Q: What does HSE06@PBE give for α-quartz SiO$_{2}$ (uniaxial [0001] strain of +1%)?
A: The calculated band gap E$_{g}$ is 7.65 eV.
In the lab, unstrained SiO2 (quartz, P3121) shows a band gap of 9.0 eV (approximate).

Q: What does DFT-PBE give for orthorhombic AuInSnO$_{4}$ (Pmc2$_{1}$) (remark: doubtful)?
A: The electronic density of states near the Fermi level (within about 0.4 eV) is 0.085 states/eV per atom.

Task: estimate the DFT-PBEsol result for orthorhombic Cs$_{2}$Se (Fdd2).
Answer: formation energy per atom -1.02 eV atom⁻¹

Task: estimate the PET-OMAD-S (machine-learned potential) result for monoclinic TaNb$_{2}$CuAl$_{7}$ (Cm).
Answer: V/N 15.6 Å³ per atom

Task: estimate the AM05 result for hexagonal BaAlGaO$_{3}$Cl$_{2}$ (P$\bar{6}$2c) (remark: doubtful: it includes the strain energy of another functional's geometry).
Answer: formation energy per atom -2.26 eV atom⁻¹

Task: estimate the DFT-PBE result for a sheet of HfTi$_{2}$Se$_{5}$Te.
Answer: electronic density of states near the Fermi level (within about 0.2 eV) 0.254 states/eV per atom

Q: What does DFT-PBE give for cubic CsBaI$_{3}$ (Pm$\bar{3}$m) (constrained to the CsPbI$_{3}$ lattice)?
A: The G$_{Hill}$ is 5.95 GPa, the Hill Young's modulus E$_{H}$ is 16.42 GPa, the elastic stiffness constant C$_{11}$ is 54.96 GPa, the elastic stiffness constant C$_{12}$ is 6.62 GPa and the elastic stiffness constant C$_{44}$ is 1.01 GPa.

Task: estimate the DFT (LDA) result for monoclinic ordered GeS$_{0.125}$Se$_{0.875}$ (Pm) (biaxially strained by -1.2% in the (001) plane).
Answer: strain energy per atom 2.698 meV/atom and average in-plane stress (σ$_{xx}$ + σ$_{yy}$)/2 (tensile > 0) -1.489 GPa

Q: What does rVV10 give for orthorhombic InB$_{3}$N$_{2}$As$_{2}$ (Pmm2)?
A: The formation energy per atom is 0.38 eV atom⁻¹.

Task: estimate the DFT-PBE result for orthorhombic ZrNiGe$_{2}$ (Pmn2$_{1}$) (biaxially strained by +1.5% in the (001) plane).
Answer: longest Ni–neighbour distance in the first coordination sphere 2.502 Å and strain perpendicular to the (001) plane -1.116 %

Task: estimate the DFT-PBE result for monoclinic HfTi$_{2}$VO$_{8}$ (Cm).
Answer: formation energy per atom -2.97 eV atom⁻¹

Task: estimate the DFT-PBE result for In2B3N3P2 (Cm) (at 5 GPa).
Answer: V/N 11.5 Å³ per atom

Q: What does DFT-PBE give for NbHfO₄ (P-4m2)?
A: The V/N is 10.9 Å³ per atom.

Task: estimate the DFT (r2SCAN) result for monoclinic Ba$_{4}$InNbO$_{8}$ (C2/m) (biaxially strained by +3% in the (100) plane) (remark: doubtful).
Answer: effective mass of electrons 1.98 m_0

Task: estimate the hybrid DFT (HSE06) result for InGaN2 (P3m1).
Answer: calculated band gap E$_{g}$ 1.45 eV
As measured, In0.5Ga0.5N (alloy, wurtzite, P63mc) has a band gap of 1.75 eV (film, 295 K, optical absorption).

Task: estimate the MS2 result for zinc-blende CuCl (biaxially strained by +1.5% in the (110) plane).
Answer: lowest optical phonon frequency at Γ (imaginary shown as negative) 134.9 1/cm

Q: What does DFT (r2SCAN) give for rhombohedral GaAlO$_{3}$ (R3m) (constrained to the InAlO$_{3}$ lattice)?
A: The calculated direct band gap is 2.240 eV.
In the lab, GaAlO3 (alloy, R-3c) shows a band gap of 6.45 eV (film, XPS energy-loss onset).

Task: estimate the DFT-PBEsol result for Au4InSb (F-43m) (at 2 GPa).
Answer: V/N 19.8 Å³ per atom

Q: What does MACE-MPA-0+D3(BJ) (machine-learned potential) give for triclinic In$_{5}$GaAs$_{2}$P$_{4}$ (P1) (uniaxial [010] strain of -3%)?
A: The V/N is 25.4 Å³ per atom.

Task: estimate the rev-vdW-DF2 result for TiTaAl6 (Cmmm) (+3% biaxial strain in the (010) plane).
Answer: electronic density of states near the Fermi level (within about 0.2 eV) 0.353 states/eV per atom

Q: What does DFT (r2SCAN) give for α-Zr (biaxially strained by +3% in the (10$\bar{1}$0) plane)?
A: The electronic density of states near the Fermi level (within about 0.2 eV) is 0.956 states/eV per atom, the Fermi velocity averaged over the Fermi surface is 3.441 10⁵ m/s, the strain energy per atom is 22.89 meV/atom and the average in-plane stress (σ$_{xx}$ + σ$_{yy}$)/2 (tensile > 0) is 4.885 GPa.

Q: What does PBE+D3(BJ) give for tetragonal ordered CsPbCl$_{1.5}$I$_{1.5}$ (P$\bar{4}$m2) (at 3 GPa)?
A: The calculated direct band gap is 1.451 eV.

Q: What does GLLB-SC give for MgSn2GeO4 (Cm)?
A: The effective mass of electrons is 0.66 m_0.

Q: What does PET-OMat-S (machine-learned potential) give for tetragonal PbGeSi$_{14}$ (P$\bar{4}$m2)?
A: The lowest optical phonon frequency at Γ (imaginary shown as negative) is 71.48 1/cm.

Q: What does DFT (LDA) give for tetragonal CdCuO$_{2}$ (P$\bar{4}$m2)?
A: The formation energy per atom is -0.98 eV atom⁻¹.

Task: estimate the PBE+U result for hexagonal Mn$_{5}$InO$_{7}$ (P6$_{3}$/mmc).
Answer: formation energy per atom -1.97 eV atom⁻¹

Task: estimate the PBE0 result for monoclinic MgSiO$_{3}$ (C2/m).
Answer: calculated band gap E$_{g}$ 7.05 eV
When MgSiO3 (enstatite, Pbca) is measured, the band gap is 8.8 eV (300 K, normal-incidence specular reflectance).

Task: estimate the DFT (r2SCAN) result for tetragonal MgLa$_{2}$O$_{4}$ (I4/mmm) (biaxially strained by +0.8% in the (001) plane).
Answer: strain perpendicular to the (001) plane -0.573 %

Q: What does PBEsol+D3(BJ) give for InGa2AlO6 (Cm) (remark: doubtful: it includes the strain energy of another functional's geometry)?
A: The formation energy per atom is -2.10 eV atom⁻¹.

Task: estimate the DFT-PBEsol result for Pt2NCl (P-4m2) (-1.6% biaxial strain in the (001) plane).
Answer: lowest optical phonon frequency at Γ (imaginary shown as negative) 100.9 1/cm

Task: estimate the PW91 result for cubic PdSi (Pm$\bar{3}$m).
Answer: bulk modulus K 136 GPa

Q: What does rVV10 give for h-BN (P63/mmc) (-1.6% uniaxial strain along [1-100]) (remark: doubtful: the cell may not be fully relaxed)?
A: The calculated band gap E$_{g}$ is 3.60 eV.
In the lab, unstrained BN (hexagonal, P63/mmc) shows a band gap of 6.4 eV (approximate).